Computed values

We ran r²SCAN, for the best-conducting or the mean polarisation on tetragonal La$_{2}$Ag$_{2}$NiO$_{4}$ (P4/mmm, No. 123) (remark: above a zero of ε1 at 2.12 eV that is too damped to count) and found that its energy of the lowest plasmon for the best-conducting or the mean polarisation is 11.48 eV.

We ran r²SCAN on tetragonal Ni$_{2}$BeGa (P4/mmm, No. 123) and found that its density is 7.89 g/cm³, its energy above competing phases is 54 meV/atom, its cohesive energy is 4.35 eV/atom and its states at Fermi level is 0.42 per eV per atom.

We ran GGA-PBEsol on hexagonal W$_{2}$Re$_{4}$CN (P$\bar{6}$m2, No. 187) and found that its density is 19.03 g/cm³, its energy above competing phases is 14 meV/atom and its states at Fermi level is 0.43 per eV per atom.

When the cubic La$_{3}$In$_{5}$O$_{12}$(110) surface (Ia$\bar{3}$d, No. 230) is calculated with r²SCAN, the ionization potential is 5.8 eV.

We ran r²SCAN+rVV10 on Sr2WO4(O2) (P21/c) and found that its formation energy is -2.6 eV per atom.

We ran r²SCAN on K2LiVO4 (Pbca) and found that its density is 2.33 g/cm³ and its cohesive energy is 4.81 eV/atom.

When monoclinic bismuth arsenate (C2/c, No. 15) is calculated with HSE, the calculated band gap is 4.0 eV.

When the (0001) surface of SrCdSnGeO6 (R3) is calculated with r²SCAN, the surface energy is 0.7 J/m².

When D019 Ti3Ga (P63/mmc) is calculated with r²SCAN, the spin polarisation of the current, negative for the minority spin is 0.00 %, the lowest plasma frequency of any direction is 1.96 eV, the highest plasma frequency of any direction is 3.16 eV, the resistivity times mean free path is 23.0 10⁻¹⁶ Ω m², the resistivity times mean free path, along the best axis is 14.1 10⁻¹⁶ Ω m² and the resistivity times mean free path, along the worst axis is 33.4 10⁻¹⁶ Ω m².

When columbite nickel niobate is calculated with r²SCAN+U (remark: the magnetic order is undecided), the largest atomic moment is 1.70 μB, the magnetisation is 0.23 T and the lead of parallel spins over the best other order is 0.0 meV per magnetic atom.

When rhombohedral K$_{6}$(O$_{2}$)Br$_{4}$ (R$\bar{3}$c, No. 167) is calculated with r²SCAN+rVV10, the density is 2.66 g/cm³, the energy above competing phases is 95 meV/atom and the cohesive energy is 3.06 eV/atom.

When the cubic CaNi$_{3}$B(110) surface (Pm$\bar{3}$m, No. 221) is calculated with r²SCAN, the work function is 3.8 eV.

When monoclinic Mg$_{5}$ZrTa$_{2}$N$_{8}$ (Cm, No. 8) is calculated with r²SCAN, the density is 5.36 g/cm³, the energy above competing phases is 72 meV/atom and the cohesive energy is 5.60 eV/atom.

We ran GLLB-SC on tetragonal NaCaWReO$_{8}$ (I$\bar{4}$, No. 82) and found that its calculated excess of the least direct gap over the band gap in GLLB-SC is 0.03 eV.

We ran HSE on beta-lithium orthotantalate (C2/c, No. 15) and found that its calculated band gap is 6.2 eV. Experiment gives it a smallest direct gap of 4.85 eV (diffuse reflectance).

When orthorhombic Cs$_{4}$Mg$_{3}$Br$_{2}$Cl$_{8}$ (Cmce, No. 64) is calculated with HSE, the calculated least direct gap is 5.97 eV and the calculated band gap with spin-orbit coupling is 5.86 eV.